formula	symmetry	case	functional	remark	result	lab value
hafnium titanium niobium nitride (Hf2TiNbN4)	#65	(001) plane strained biaxially by -0.5%	DFT (PBEsol)	-	atomic volume 11 Å³/atom	-
hafnium zirconium oxide (HfZrO4)	#115	(001) plane strained biaxially by +1.6%	WC	-	calculated minimum direct band gap 4.009 eV	-
hafnium zirconium oxide (Hf3ZrO8)	#38	strained +1.12% in shear between [010] and [100]	DFT (PBEsol)	doubtful	hole effective mass (harmonic mean over directions) 1.213 m0	-
Co5Cu3 intermetallic	#42	(010) plane strained biaxially by -1.5%	MEAM (force field)	-	total energy per atom referenced to zero strain 5.337 meV/atom; average in-plane stress (tensile positive) -5.118 GPa	-
InAlB2N4	Pm	-	PET-OMat-S (machine-learned potential)	without LO-TO splitting	top zone-centre optical mode 1135 cm-1	-
zirconium molybdenum nitride (ZrMoN2)	#187	pressure: 2.5 GPa	PW91	-	calculated band gap 0.0 eV	-
indium titanium arsenide (InTiAs2)	#156	-	MS2	-	mean density of states in a window of roughly ±0.2 eV centred on E_F 0.374 states/eV per atom; ⟨v_F⟩ 2.565 10⁵ m/s; near-E_F spin polarization 90.24 %; maximum local spin moment 0.738 μ_B	-
cadmium manganese oxide (Cd2Mn3O8)	#12	-	PBE+U	-	atomic volume 12 Å³/atom	volume 11.22 Å³/atom (diffraction)
molybdenum phosphide (MoP)	#194	+3% [1-100] uniaxial strain, lateral dimensions fixed	DFT (PBE)	-	total energy per atom referenced to zero strain 12.92 meV/atom; longitudinal stress in uniaxial tension (+) or compression (−) 9.233 GPa	-
aluminum bromide (AlBr3)	-	nanosheet, constrained to the IrBr3 lattice	DFT (PBEsol)	-	ionization energy 7.1 eV	-
ScTiN2	P4/mmm	at 15 GPa	DFT (PBEsol)	-	mean density of states in a window of roughly ±0.2 eV centred on E_F 0.268 states/eV per atom; ⟨v_F⟩ 7.006 10⁵ m/s	-
ScYAl2O6	I-42m	-	PBEsol+U	-	hole effective mass (harmonic mean over directions) 1.042 m0	-